{"formula": "c-Si", "case": "neutral hydrogen interstitial defect (H_i), supercell of 32 atoms", "xc": "rev-vdW-DF2", "computed largest eigenvalue gap in the neighborhood of the Fermi level [eV]": 0.551, "computed ε(lowest unoccupied) − ε(highest occupied) [eV]": 0.000, "measured": "undoped Si (diamond structure, Fd-3m): band gap 1.11 eV"}
{"formula": "2H-WSe2", "xc": "rev-vdW-DF2", "unit-cell parameter a [angstrom]": 3.303, "lattice parameter c [angstrom]": 13.10, "measured": "a = 3.289, c = 12.988 Å"}
{"formula": "monoclinic Pb2Ge2S3Te3", "sg": "Cm", "xc": "DFT-LDA", "density [g/cm³]": 6.895, "mean distance to the closest neighbouring atom [angstrom]": 2.612, "unit-cell parameter a [angstrom]": 19.66, "lattice parameter b [angstrom]": 3.733, "lattice parameter c [angstrom]": 6.957, "lattice angle β of the conventional cell [deg]": 101.5}
{"formula": "hexagonal HgS", "sg": "P6_3mc", "case": "(10-10) surface, 7.2 Å thin film", "xc": "revTPSS", "ionization potential (IP) [eV]": 5.1, "measured": "HgS (phase not stated): ionisation energy 5.9 eV (photoelectric threshold)"}
{"formula": "rhombohedral Bi2Te2Se", "sg": "R-3m", "xc": "PBE+D3(BJ)", "unit-cell parameter a [angstrom]": 4.298, "lattice parameter c [angstrom]": 29.74, "density [g/cm³]": 7.874, "mean distance to the closest neighbouring atom [angstrom]": 3.058, "mean layer spacing [angstrom]": 9.915, "measured": "a = 4.28, c = 29.86 Å (tetradymite type, hexagonal axes), density 8.08 g/cm³ (kawazulite, calculated from X-ray cell)"}
{"formula": "MgPbO2", "sg": "P4mm", "case": "sheet, 2 layers", "xc": "DFT-LDA", "remark": "doubtful", "ionization potential (IP) [eV]": 4.9}
{"formula": "matlockite-type BiOBr", "xc": "PBE+D3(BJ)", "unit-cell parameter a [angstrom]": 3.936, "lattice parameter c [angstrom]": 8.110, "density [g/cm³]": 8.057, "mean distance to the closest neighbouring atom [angstrom]": 2.620, "average distance from Bi to its 4 nearest neighbors [angstrom]": 2.339, "measured": "a = 3.923, c = 8.105 Å (tetragonal), density 8.082 g/cm³ (tetragonal, 288 K)"}
{"formula": "rhombohedral Bi2MnSe2Te2", "sg": "R-3m", "case": "2D sheet, 2 layers thick", "xc": "PW91", "ionization potential (IP) [eV]": 5.1}
{"formula": "orthorhombic MoW", "sg": "Cmmm", "xc": "DFT (PBE)", "unit-cell parameter a [angstrom]": 3.173, "lattice parameter b [angstrom]": 4.490, "lattice parameter c [angstrom]": 4.482, "density [g/cm³]": 14.55, "mean distance to the closest neighbouring atom [angstrom]": 2.746, "shortest nearest-neighbor distance [angstrom]": 2.746}
{"formula": "PbTiBr6", "sg": "R3", "case": "sheet, 2 layers", "xc": "DFT (PBEsol)", "computed direct gap E_g,dir [eV]": 1.414}
{"formula": "rhombohedral In2TeSe", "sg": "R3m", "xc": "PBE+D3", "lowest q = 0 optical phonon frequency ν_opt (minus sign if imaginary) [cm⁻¹]": 31.45}
{"formula": "α-quartz GeO2", "case": "(0001) surface, 7.7 Å thin film", "xc": "rev-vdW-DF2", "computed direct gap E_g,dir [eV]": 2.593, "measured": "bulk GeO2 (hexagonal, quartz type, P3121): band gap 6.6 eV"}